First-principles data

When ordered Hf$_{0.75}$Ti$_{0.25}$O$_2$ (I$\bar{4}$2m, no. 121) is calculated with revTPSS (remark: doubtful: it includes the strain energy of another functional's geometry), the formation enthalpy is -3.38 eV/atom.

We ran LDA on tetragonal perovskite BaTiO$_3$ (biaxially strained by -0.8% in the (110) plane) and found that its cell volume per atom is 12.1 Å3/atom. As measured, unstrained BaTiO3 (P4mm) has a volume of 12.86 Å³/atom (diffraction).